Compound & Space group & Method & Remark & Pressure shift rate of the highest-frequency vibrational mode [cm-1/GPa] & Mode Grüneisen parameter of the highest-frequency phonon & Smallest Gruneisen parameter of phonon modes at 50 cm-1 and above & K0 [GPa] & measured \\
\hline
eta-carbide CNi₂W₄ & - & DFT (r2SCAN) & - & 3.6 & 1.67 & 1.17 & 328 & - \\
Sr3EuRhO6 & R-3c & DFT (r2SCAN) & - & 4.8 & 0.97 & 0.7 & 114 & - \\
R-Nb₂O₅ & - & DFT (r2SCAN) & - & 5.8 & 1.10 & -5.1 & 155 & - \\
Nb3Al2C & P4132 & DFT (r2SCAN) & - & 5.3 & 1.57 & 1.13 & 199 & - \\
CoGe₂ (cobalt germanide) & Cmce, no. 64 & DFT (r2SCAN) & - & 4.2 & 2.05 & 1.0 & 145 & - \\
RuPSe & P21/c & DFT (r2SCAN) & - & 3.8 & 1.60 & 0.5 & 163 & - \\
CrF₃O & P4₁, no. 76 & r²SCAN+U & - & -1.8 & -0.06 & -0.17 & 37 & - \\
BGd₃O₉W & P6₃, no. 173 & DFT (r2SCAN) & - & 3.5 & 0.35 & -0.16 & 134 & - \\
Co₂FeSi (cobalt iron silicide) & Fm3̄m, no. 225 & DFT (r2SCAN) & - & 3.0 & 2.06 & 1.76 & 227 & - \\
chalcopyrite AgAlS₂ & I4̄2d, no. 122 & DFT (r2SCAN) & - & 9.2 & 1.46 & 0.58 & 70 & - \\
BiPtSe (bismuth platinum selenide) & P2₁3, no. 198 & DFT (r2SCAN) & - & 2.4 & 1.40 & -0.7 & 100 & - \\
TmRhIn & P-62m & DFT (r2SCAN) & - & 3.1 & 1.79 & 0.3 & 109 & - \\
ordered Mg₀.₂Hg₀.₄Cd₀.₄Se & I4̄m2, no. 119 & r²SCAN+rVV10 & - & 6.2 & 1.11 & -2.0 & 53 & - \\
rhombohedral As₂Te₃ & - & r²SCAN+rVV10 & In frozen waves, with the same functional and other k-points, the mode nearest to the one at 15 cm⁻¹ lies at 22i, so that frequency is doubtful & 1.2 & 0.16 & -0.21 & 29 & bulk modulus = 37 GPa (295 K, synchrotron powder XRD in a diamond anvil cell) \\
SrSi₆ (strontium silicide) & Cmcm, no. 63 & DFT (r2SCAN) & - & 7.7 & 1.41 & -0.04 & 80 & - \\
Ba₂C₆CaN₆O₆ & R3̄, no. 148 & DFT (r2SCAN) & - & 4.7 & 0.15 & -0.06 & 49 & - \\
V₃N₂ (vanadium nitride) & R3̄c, no. 167 & DFT (r2SCAN) & - & 3.8 & 1.73 & 1.1 & 299 & - \\
Mg₅Al₇O₁₆ (magnesium aluminum oxide) & P2/m, no. 10 & DFT (r2SCAN) & In frozen waves, with the same functional and other k-points, the mode nearest to the one at 146 cm⁻¹ lies at 166, so that frequency is doubtful & 4.7 & 1.16 & -0.67 & 188 & - \\
stannite Cu₂MgS₄Sn & - & DFT (r2SCAN) & - & 9.1 & 1.76 & -1.2 & 71 & - \\
W-Al compound WAl₅ & P6₃22, no. 182 & DFT (r2SCAN) & - & 4.2 & 1.38 & 1.1 & 139 & - \\
Sc₃ZrN₄ (scandium zirconium nitride) & Cmmm, no. 65 & DFT (r2SCAN) & - & 3.7 & 1.31 & 1.06 & 225 & - \\
Zr2Ti2C3 & C2/m & DFT (r2SCAN) & - & 4.1 & 1.18 & 0.83 & 185 & - \\
C₆Cs₂FeMgN₆ & Fm3̄m, no. 225 & DFT (r2SCAN) & - & 12.1 & 0.30 & -0.62 & 55 & - \\
H₆O₁₂P₃Sc & R3c, no. 161 & DFT (r2SCAN) & - & -16.0 & -0.23 & -6.1 & 50 & - \\